DFT results

Measurements on unstrained InP (zinc blende (B3), F-43m) find a highest zone-centre phonon of 306.9 cm⁻¹ (confocal micro-Raman). Within MACE-MPA-0 (machine-learned potential), indium monophosphide (+1.8% shear strain between [001] and [110]) (remark: without LO-TO splitting) is found to have a highest optical phonon frequency at Γ of 284 cm^-1. Ir₃Sc₄ (R-3m, rhombohedral) was studied in SevenNet-l3i5 (machine-learned potential), where its second-order elastic constant C44 equals 38.29 GPa, its Poisson's ratio (Hill) equals 0.379, its polycrystalline P-wave velocity equals 4.075 km s⁻¹, its transverse wave speed c_T in a polycrystalline solid equals 1.797 km s⁻¹ and its θ_D from elastic constants equals 225.0 K. Within r²SCAN, Ba₄BrSbSe₂ (I4/mmm, tetragonal) is found to have a hole effective mass m_h* harmonically averaged over directions of 0.372 m_0. Within HSE, In₂TaTi₃ (P4/mmm, tetragonal) is found to have a lowest optical-branch frequency at the BZ center (negative for an imaginary mode) of 95.37 cm^-1. BiCo₂K₃O₆ (C2/m, monoclinic) was studied in SevenNet-l3i5 (machine-learned potential) (remark: not the ground state), where its G_VRH equals 38.42 GPa, its E_Hill equals 99.60 GPa, its highest Γ-point phonon frequency of the simulation cell equals 507.7 cm^-1, its Poisson's ratio (Hill) equals 0.296, its polycrystalline P-wave velocity equals 5.052 km s⁻¹ and its transverse wave speed c_T in a polycrystalline solid equals 2.718 km s⁻¹. BaSrMg2 (P4/mmm) was studied in HSE, where its DOS within ~0.4 eV of E_F equals 0.823 states/eV per atom, its G_VRH equals 12.47 GPa, its E_Hill equals 30.28 GPa, its highest Γ-point phonon frequency of the simulation cell equals 162.4 cm^-1, its formation energy referenced to the Pmma phases of BaMg and SrMg equals 10.77 meV atom⁻¹ and its Poisson's ratio (Hill) equals 0.214. Within r²SCAN, CHf₂N₅V₄ (P3m1, trigonal) is found to have a formation energy per atom of -1.23 eV atom⁻¹. Within HLE17, GaS₂Sb₃Se₂Te₂ (Cm, monoclinic) is found to have a CBM effective mass of 0.44 m_0.